Calculated properties

r2SCAN meta-GGA predicts that zinc-blende AlP (F$\bar{4}$3m, #216) (pressure: 1.5 GPa) has an electron effective mass of 0.32 m_e.
PET-MAD-S 1.6 (machine-learned potential) predicts that rock-salt CaTe (Fm-3m) has a cell volume per atom of 32.6 A^3/atom. In experiments on it, the volume is 31.93 Å³/atom (diffraction).